HgCu2GeS2Te2 [Fmm2, No. 42] was studied in GGA-PBEsol, where its mean density of states in a window of roughly ±0.2 eV centred on EF equals 0.117 states/eV per atom, its Hill-averaged shear modulus GH equals 21.79 GPa, its Young's modulus E in the Hill approximation equals 58.57 GPa, its Poisson's ratio νH in the Hill approximation equals 0.344, its polycrystalline P-wave velocity equals 3.799 km s⁻¹ and its speed of sound (shear waves, polycrystal) equals 1.853 km s⁻¹. Ga5P2As2Sb [C2, No. 5] was studied in HISS, where its calculated band gap Eg equals 2.08 eV. A neutral antimony vacancy defect in Pd3Ca2Sb2 [C2/m, No. 12] (28-atom cell, from the pure elements) was studied in AM05 (remark: doubtful: it includes the strain energy of another functional's geometry), where its ΔEf equals 2.41 eV. Within HSE, a neutral Se interstitial in Na2CdSiSe4 [I-42m] (32-atom cell, from the pure elements) (remark: doubtful: it includes the strain energy of another functional's geometry) is found to have a ΔEf of 1.39 eV. InSbSe [Pm, No. 6] was studied in HSE06+D3, where its calculated band gap Eg equals 1.41 eV. Within r²SCAN, Ni2Pd13 [P-1, No. 2] is found to have a magnetic moment per atom of 0.46 μ_B/atom. Substitutional cadmium on the aluminum site (site 2 of 4) in Al2TeSe [P3m1, No. 156] (1 in 16) was studied in r2SCAN+D3(BJ) (remark: doubtful), where its energy of substitution equals 0.81 eV. Within MACE-MPA-0 (machine-learned potential), PtCo4Fe [P6/mmm, No. 191] is found to have an average volume per atom of 12.2 Å³ per atom. Within vdW-DF-C09, a slab model of the (001) surface of Ni2Ir5Fe2 (about 11 Å thick (on the ordered crystal's own axes), with Mn for the outermost Fe) is found to have a magnetic moment per atom of 0.64 μ_B/atom. Within r²SCAN, a neutral copper vacancy defect (4-fold site) in Ga4Cu3IrSr2 [P-4m2, No. 115] (30-atom cell, from the pure elements) is found to have a ΔEf of 0.56 eV. AlCa2GeP [P2_1/m, No. 11] was studied in PET-OMat-S+D3(BJ) (machine-learned potential), where its enthalpy of formation equals -0.79 eV/atom. Within MACE-MPA-0 (machine-learned potential), Cr5Ge3C [P6_3/mcm, No. 193] is found to have an enthalpy of formation of -0.06 eV/atom. A neutral Hf-on-Co antisite in HfCoSi [Pnma] (24-atom cell, from the pure elements) was studied in GGA-PBEsol, where its ΔEf equals 2.73 eV. Within r2SCAN+D3(BJ), WSSe [Pmma, No. 51] is found to have a lattice parameter a of 12.79 Å, a b lattice parameter of 3.232 Å and a c lattice constant of 5.591 Å. A neutral S-on-Si antisite in BaAg2SiSTe3 [P1] (32-atom cell, from the pure elements) was studied in PET-MAD-S 1.6 (machine-learned potential), where its ΔEf equals 2.60 eV. Within HSE, the (110) surface of TaWMoSi6 [I4mm] (6.8 Å film) is found to have a mean density of states in a window of roughly ±0.2 eV centred on EF of 0.417 states/eV per atom. In experiments on undoped CaSnO3 (Pnma), the optical gap is 4.44 eV (at an unstated temperature). Within PBE0-1/3, S substituting for O (next to 2 Ca and 2 Sn) in CaSnO3 [Pnma] (1 in 24) is found to have a calculated maximum gap around the Fermi energy of 4.780 eV and a calculated occupied-unoccupied gap of 4.780 eV. Within r²SCAN, substitutional yttrium on the barium site (14-fold site) in SnGa5Ba5 [P-6m2, No. 187] (1 in 15) is found to have a mean density of states in a window of roughly ±0.4 eV centred on EF of 0.362 states/eV per atom. VZn2AcN4 [I-42m, No. 121] was studied in BEEF-vdW, where its effective mass of electrons equals 0.87 mₑ. wurtz-stannite SnCdAg2S4 was studied in r2SCANh, where its calculated maximum gap around the Fermi energy equals 1.405 eV and its calculated occupied-unoccupied gap equals 1.405 eV. Within r²SCAN, substitutional sodium on the germanium site (site 2 of 3) in IrGe4 [P3_121, No. 152] (1 in 24) is found to have a mean density of states in a window of roughly ±0.4 eV centred on EF of 0.270 states/eV per atom. Within SOGGA, substitutional arsenic on the sulfur site (site 1 of 4) in CrCsP2S7 [C2, No. 5] (1 in 28) is found to have a max. atomic spin moment ms of 2.805 μB. Substitutional mercury on the indium site in InNi2La [Pmma, No. 51] (1 in 8) was studied in AM05 (remark: doubtful: it includes the strain energy of another functional's geometry), where its energy of substitution equals 0.10 eV. an Au4TiMg(110) slab [P4/mmm, No. 123] (7.2 Å film) was studied in r²SCAN, where its nearest-neighbor distance averaged over all atoms equals 2.761 Å, its distance between the top and bottom atomic planes of the slab equals 5.049 Å and its minimum atomic pair distance r_min equals 2.715 Å.